Simulation summary

Crystal; Symmetry; System; observed; Functional; Remark; Result
Tl2Ag2SeTe; P-6m2; -; -; HSE06; -; energy of formation -0.29 eV per atom
CdP2; P-3m1; -; -; r²SCAN+rVV10; -; "density of states within about 0.2 eV of the Fermi level 0.148 states/eV per atom; mean Fermi velocity 6.267 10⁵ m/s"
CdPbSe2; C2/m; -; -; PET-OMAD-S (machine-learned potential); -; volume 25.3 Å³ per atom
BiInSe2; R3m; on the lattice of YInSe2; -; LDA; -; calculated band gap 0.44 eV
LaGa2Ge2; P-3m1; -; -; GGA-PBEsol; -; resistivity times mean free path, ρλ (along c) 40.36 10⁻¹⁶ Ω m²
MgLuCu2; Fm-3m; -; -; GGA-PBEsol; -; bulk modulus 83 GPa
W2VS5Te; Cm; -; -; MS1; -; net moment 0.09 μB per atom
ZnHgS2; Pmn21; +1.5% biaxial strain in the (001) plane; -; PET-OMAD-S (machine-learned potential); without LO-TO splitting; top optical phonon 316 cm⁻¹
Pd7Ag; Fm-3m; -; -; r²SCAN-L; doubtful; density of states within about 0.2 eV of the Fermi level 1.588 states/eV per atom
CsAlBiH; P3m1; -; -; SevenNet-l3i5 (machine-learned potential); -; volume 31.8 Å³ per atom
HfTiN2O; I4mm; +0.8% biaxial strain in the (110) plane; -; HSE06; -; calculated smallest direct gap 2.484 eV
InGa6P5As2; R3m; -2.25% strain applied along the [11-20] axis; -; GGA-PBEsol; -; lowest optical phonon at the zone centre (negative if imaginary) 32.22 cm⁻¹
ZrTiPdIn; P4mm; -; -; WC; doubtful; mean Fermi velocity 2.788 10⁵ m/s
ordered In0.5Al0.5Cl3; C2; (001) biaxial strain, ε = +1%; -; BEEF-vdW; -; "energy relative to the unstrained cell 0.853 meV/atom; mean in-plane stress, positive in tension 0.693 GPa"
Ba2ScO3Cl; P4/nmm; -; -; r²SCAN; without LO-TO splitting; top optical phonon 623 cm⁻¹
ordered Sr0.2Ca0.8O; C2/m; (001) biaxial strain, ε = +0.8%; -; r²SCAN; -; "lattice constant a 11.52 Å; lattice constant b 3.468 Å; lattice constant c 8.437 Å; density 3.723 g/cm³; mean distance to the nearest neighbour 2.381 Å; shortest distance from Ca to its first shell of neighbours 2.345 Å"
ScRhPt2; P4/mmm; -; -; TM; -; "density of states within about 0.2 eV of the Fermi level 0.799 states/eV per atom; mean Fermi velocity 4.324 10⁵ m/s"
ZnGa2Se2S2; C2; -; -; HSE06; -; volume 22.7 Å³ per atom
zinc blende ZnS; -; applied [110]–[001] shear of +2.25%; unstrained ZnS (F-43m): static permittivity = 8.9 (300 K, oscillator fit to infrared reflectivity); BLYP+D3(BJ); -; static permittivity 8.9
wurtzite boron arsenide; -; pressure: 4 GPa; BAs (F-43m) at ambient pressure: volume = 13.63 Å³/atom (diffraction); r²SCAN-L; -; volume 13.4 Å³ per atom
Na2MgSnTe4; P2/m; -; -; GGA-PBEsol; -; elastic Debye temperature 185.0 K
CaPdCl5; C2/c; -; -; SevenNet-0 (machine-learned potential); without LO-TO splitting; top optical phonon 352 cm⁻¹
Zr3TiS8; R-3m; -; -; r²SCAN+D3(BJ); -; calculated band gap 0.75 eV
LaTlSe2; P6_3/mmc; -; -; DD-RSH-CAM; -; calculated smallest direct gap 2.988 eV
Sr3LaY3O9; R3; -; -; r²SCAN+D3(BJ)-ATM; -; mean electron mass 0.45 electron masses
beryllium selenate; I-4; -; -; MACE-MPA-0 (machine-learned potential); -; bulk modulus 34 GPa
Pd2Si3; P63/mmc; -; -; r²SCAN; -; volume 15.7 Å³ per atom
Sc2Si3; Fdd2; -; -; GGA-PBEsol; -; energy of formation -0.71 eV per atom
LaPtP; P-6m2; -; -; HSE06; -; lowest optical phonon at the zone centre (negative if imaginary) 67.27 cm⁻¹
Ba3Sc2O6; I4/mmm; -; -; SCAN+rVV10; -; hole mass (harmonic mean over directions) 1.415 m_e
Ge2GaSbSe5; R3m; -; -; optB86b-vdW; doubtful: it includes the strain energy of another functional's geometry; energy of formation -0.29 eV per atom
aluminium selenide; R-3c; -; -; PET-OMat-S (machine-learned potential); -; lowest optical phonon at the zone centre (negative if imaginary) 105.1 cm⁻¹